DFT results

PET-MAD-S 1.6 (machine-learned potential) gives Sc2Ta2GaAs (space group F222, #22) (+0.8% equibiaxial strain in (010)) an average volume per atom of 18.0 Å³ per atom.
As measured, PdCu (Pm-3m) has a volume of 13.34 Å³/atom (diffraction). rVV10 gives B2 PdCu (space group Pm-3m) an average volume per atom of 14.0 Å³ per atom.
Experimentally, unstrained TaGe2 (C40, P6222) has a band gap of 0 eV (a metal, no gap). DFT (PBE) predicts that TaGe2 (space group P6222, #180) (+1.5% equibiaxial strain in (0001)) has a calculated electronic band gap of 0.00 eV.
rev-vdW-DF2 gives an ultrathin sheet of GeSb2Te4 (remark: doubtful) a CBM depth below vacuum of 4.93 eV.